r2SCAN gives Pb2SeTe (R-3m) a cell volume per atom of 32 A^3/atom.
PBEsol predicts that Mg₄Sb₂Se (P4/mmm, tetragonal) has a cell volume per atom of 26 A^3/atom.
PBEsol predicts that La3FeAl2O9 (P4/mmm) (-1% uniaxial strain along [001]) has a magnetization M of 0.2 Bohr magnetons per atom.
PBE+D3(BJ) predicts that WMoSe₃Te (P3m1, trigonal) has a lattice constant a of 3.326 angstrom, a lattice constant c of 12.99 angstrom, a density of 8.597 g/cm³ and a mean NN distance of 2.563 angstrom.
PBE+D3(BJ) predicts that tin copper oxide (Sn₃CuO₄) (P4mm, tetragonal) ((100) biaxial strain, ε = -0.8%) has a cell volume per atom of 17 A^3/atom.
PBE gives Au3Ag2In2Sn2 (Imm2) a ΔH_f of -0.1 eV per atom.
PBE+U predicts that potassium sodium manganese chloride (K₃NaMnCl₆) (R3̄c, rhombohedral) (AFM, alternating (0001) planes) has a largest local spin magnetic moment μ_spin of 4.584 μ_B.
r2SCAN gives ordered Sc₀.₇₅Ga₀.₂₅N (Pmmm, orthorhombic) a computed E_gap of 0.9 eV.
r2SCAN predicts that AsNbO₄ (Cmmm, orthorhombic) has a cell volume per atom of 12 A^3/atom.
r2SCANh gives KHfAsCl₂ (P6̄m2, hexagonal) a computed direct band gap of 1.634 eV.
MS2 predicts that GaAlNAs (R3m, rhombohedral) has a computed E_gap of 0.0 eV.
rVV10 gives hexagonal graphite (C) a cell volume per atom of 9 A^3/atom. In experiments on C (P63/mmc), the volume is 8.82 Å³/atom (diffraction).
PET-OMAD-S (machine-learned potential) predicts that ZrSi₅N₈ (I4̄, tetragonal) ((001) biaxial strain, ε = +0.75%) has a cell volume per atom of 11 A^3/atom.
WC predicts that KGeI3 (Pm-3m) has a m_h* (harmonic average over directions) of 0.037 m₀.
PBEsol gives lead tin germanide (PbSnGe₂) (P3m1, trigonal) a computed E_gap of 0.0 eV.
MACE-MPA-0 (machine-learned potential) predicts that K₂TeI₆ (Fm3̄m, cubic) has a cell volume per atom of 46 A^3/atom.